{"compound": "Fe2 Li6 Na8 O9", "space_group": "P1, no. 1", "method": "PBE+U", "formation energy [eV atom⁻¹]": -1.67}
{"compound": "ordered TaSi₀.₇₅Ge₀.₂₅", "space_group": "Pmmm, no. 47", "method": "PBEsol", "formation energy [eV atom⁻¹]": -0.25}
{"compound": "RhGe", "space_group": "P63/mmc", "method": "PBEsol", "remark": "doubtful: it includes the strain energy of another functional's geometry", "formation energy [eV atom⁻¹]": -0.48, "experiment": "RhGe (Pnma): formation enthalpy = -113.8 kJ/mol (direct synthesis calorimetry)"}
{"compound": "Ca2SnZrO6", "space_group": "Fm-3m", "method": "MACE-MPA-0 (machine-learned potential)", "formation energy [eV atom⁻¹]": -2.75}
{"compound": "Ga2 Mn1 Pt4 Re1", "space_group": "R3̄m, no. 166", "method": "WC", "remark": "doubtful: it includes the strain energy of another functional's geometry", "formation energy [eV atom⁻¹]": -0.13}
{"compound": "Al3 As2 Ga1 P2", "space_group": "Pmm2, no. 25", "method": "SevenNet-l3i5 (machine-learned potential)", "formation energy [eV atom⁻¹]": -0.53}
{"compound": "Cu2 In5", "space_group": "I4/mmm, no. 139", "method": "PBEsol", "remark": "doubtful: it includes the strain energy of another functional's geometry", "formation energy [eV atom⁻¹]": 0.10}
{"compound": "Nb2TaRu3", "space_group": "P4/mmm", "method": "PBEsol", "remark": "doubtful: it includes the strain energy of another functional's geometry", "formation energy [eV atom⁻¹]": -0.22}
{"compound": "Ba1 F4 Mg1", "space_group": "R3̄m, no. 166", "method": "PBE", "formation energy [eV atom⁻¹]": -3.47}
{"compound": "Mg2 Pt1", "space_group": "Fm3̄m, no. 225", "method": "PBEsol", "formation energy [eV atom⁻¹]": -0.50, "experiment": "Mg2 Pt1 (I4/mcm): formation enthalpy = -196 kJ/mol (at 298 K, by solution calorimetry)"}
{"compound": "MgHgSe2", "space_group": "R3m", "method": "PBEsol", "formation energy [eV atom⁻¹]": -0.69}
{"compound": "ordered Sn₀.₀₆₂₅Ge₀.₀₆₂₅Si₀.₈₇₅", "space_group": "P4̄2m, no. 111", "method": "optB88-vdW", "remark": "doubtful: it includes the strain energy of another functional's geometry", "formation energy [eV atom⁻¹]": 0.05}
{"compound": "YSc2N3", "space_group": "P4/mmm", "method": "BLYP", "formation energy [eV atom⁻¹]": -2.08}
{"compound": "Al1 Bi2 O6 Sc1", "space_group": "P4/mmm, no. 123", "method": "PBE", "formation energy [eV atom⁻¹]": -2.01}
{"compound": "ordered HgS₀.₅Se₀.₅", "space_group": "Amm2, no. 38", "method": "SevenNet-l3i5 (machine-learned potential)", "remark": "doubtful: it includes the strain energy of another functional's geometry", "formation energy [eV atom⁻¹]": 0.05}
{"compound": "AuBiTeSe", "space_group": "R3m", "method": "PW91", "formation energy [eV atom⁻¹]": -0.06}
{"compound": "ordered In₀.₅Ga₀.₅O", "space_group": "P6₃/mmc, no. 194", "method": "PBEsol", "formation energy [eV atom⁻¹]": -1.50}
{"compound": "Ga1 La2 O6 Y1", "space_group": "R3̄, no. 148", "method": "PBE", "formation energy [eV atom⁻¹]": -3.01}
{"compound": "rhombohedral KNbO3", "space_group": "R3m", "method": "r²SCAN", "remark": "doubtful: it includes the strain energy of another functional's geometry", "formation energy [eV atom⁻¹]": -2.80, "experiment": "KNbO3 (orthorhombic perovskite, Amm2): formation enthalpy = -1336 kJ/mol (powder, 298 K, oxide melt solution calorimetry with thermochemical cycle)"}
{"compound": "O1 Pb1", "space_group": "Fm3̄m, no. 225", "method": "LDA", "remark": "doubtful: it includes the strain energy of another functional's geometry", "formation energy [eV atom⁻¹]": -1.10, "experiment": "O1 Pb1 (phase not stated): formation enthalpy = -50.8 kcal/mol"}
{"compound": "Ge2 Si2 W1 Zr1", "space_group": "Amm2, no. 38", "method": "PBE", "formation energy [eV atom⁻¹]": -0.21}
{"compound": "Sr2HfLaO6", "space_group": "Fm-3m", "method": "r²SCAN", "formation energy [eV atom⁻¹]": -3.14}
{"compound": "Nb4NiSi", "space_group": "P4/mcc", "method": "PBEsol", "formation energy [eV atom⁻¹]": -0.40}
{"compound": "O4 Ti1 V1", "space_group": "C2/c, no. 15", "method": "r²SCAN", "remark": "doubtful: it includes the strain energy of another functional's geometry", "formation energy [eV atom⁻¹]": -2.94}